Simulation summary

Compound	Symmetry	Case	Theory	Remark	Result	observed
orthorhombic PtSi	Pnma	Pb substituting for Si, 6.25% Pb	GAM	-	average DOS within approximately ±0.4 eV of the Fermi level 0.264 states/eV per atom	-
BaPt4Si4	I4/m	(100) surface, 16.9 Å film	optPBE-vdW	doubtful: it includes the strain energy of another functional's geometry	surface energy 1.25 J m⁻²	-
Pd5Si	Cmcm, #63	neutral missing Pd atom (v(Pd)) (next to 10 Pd and 3 Si), 36-site supercell, μ_Pd at the Pd-rich limit	mBEEF	doubtful: it includes the strain energy of another functional's geometry	defect formation energy 1.57 eV	-
Au8In3	C2/m, #12	Sn dopant on an In site (Sn(In)) (next to 11 Au and 1 In), sublattice concentration 1/9	r2SCAN+SOC	-	average DOS within approximately ±0.4 eV of the Fermi level 0.281 states/eV per atom	-
Co5Pd(10-10)	P-3m1, #164	t_film = 6.6 Å	HSE06	doubtful: the cells may be in different spin or electronic states, so their differences needn't come from the stated change	average DOS within approximately ±0.2 eV of the Fermi level 0.279 states/eV per atom; spin polarisation in the vicinity of the Fermi level -12.45 %; maximum site-projected spin moment 2.317 μB	-
Cl5NiRb2	I4mm, #107	Br dopant on a Cl site (Br(Cl)) (site 2 of 2), sublattice concentration 1/20	r²SCAN	-	total magnetic moment per cell 4 μB; maximum site-projected spin moment 0.880 μB	-
MgO6Si2Zn(001)	C2/c, #15	t_film = 9.9 Å	r²SCAN	-	E_vac − E_VBM 6.75 eV	-
AgBr4H2Rb(010)	I222, #23	t_film = 12.1 Å	r²SCAN	-	E_vac − E_VBM 6.08 eV	-
Ge2Pt7Zr(100)	I4/mmm, #139	t_film = 4.0 Å	r2SCAN+D3(BJ)	-	average DOS within approximately ±0.2 eV of the Fermi level 0.611 states/eV per atom	-
FeSi2(110)	Fm-3m, #225	t_film = 7.6 Å	LDA	-	work function Φ 4.86 eV	FeSi2 (Cmce): work function = 4.7 eV (film, ultraviolet photoelectron spectroscopy)
VPd6Sb	P4/mmm	neutral Pd vacancy (next to 8 Pd and 4 Sb), 32-atom cell	PBEsol	-	average DOS within approximately ±0.4 eV of the Fermi level 0.834 states/eV per atom; spin polarisation in the vicinity of the Fermi level 40.34 %; total magnetic moment per cell 5.479 μB; maximum site-projected spin moment 1.265 μB	-
CaPt3B	P-6m2	C substituting for B, 1 in 6	vdW-DF3-opt2	doubtful: it includes the strain energy of another functional's geometry	substitution energy E_sub 2.84 eV	-
BaTiNiAs2	I-4m2	(100) surface, 8.0 Å film	r2SCAN+rVV10	-	maximum site-projected spin moment 0.733 μB	-
SnTi3	Pm-3m, #221	Rh dopant on a Ti site (Rh(Ti)), sublattice concentration 1/24	PET-OMat-S (machine-learned potential)	-	substitution energy E_sub -0.72 eV	-
CuO6Y3	P-1, #2	-	r2SCAN+D3(BJ)	doubtful: it includes the strain energy of another functional's geometry	ΔH_f -3.12 eV atom⁻¹	-
Co3Fe4Pd	I4/mmm, #139	-	r²SCAN	doubtful: it relaxed to a cell whose proportions differ from the given one's by over 8%	min. optical phonon freq. at Γ (imag. as negative) 137.0 cm-1	-
CaNbPd6	P4/mmm	Mg substituting for Ca, 1 in 4	r2SCAN+SOC	-	average DOS within approximately ±0.4 eV of the Fermi level 0.407 states/eV per atom	-
TiRh3	Pm-3m	(111) surface, 6.6 Å film	r²SCAN	-	average DOS within approximately ±0.2 eV of the Fermi level 1.143 states/eV per atom	-
Bi2In4S7Se	Cm, #8	-	SevenNet-0 (machine-learned potential)	-	V/N 27.2 Å³/atom	-
O8Sn3Zr	I-42m, #121	-	HSE12	-	computed E_gap 4.06 eV	-
CrGa2Sb2	Ibam	(010) surface, 5.8 Å film	HSE06	-	computed E_gap 0.00 eV	-
C2InZnZr4(11-20)	P-6m2, #187	t_film = 5.0 Å	PBEsol	-	surface energy 2.06 J m⁻²	-
Sn2Pt2S3Se5	P3m1	Ga substituting for Pt (next to 6 Se), 1 in 6	rVV10	-	lattice parameter a 3.803 Å; lattice constant c 22.15 Å; average nearest-neighbor distance at the 6-coordinate dopant site 2.640 Å; lattice volume change on a per-atom basis 0.182 %	-
O7Sr2V2	C2/m, #12	-	PBEsol	-	ΔH_f -2.83 eV atom⁻¹	-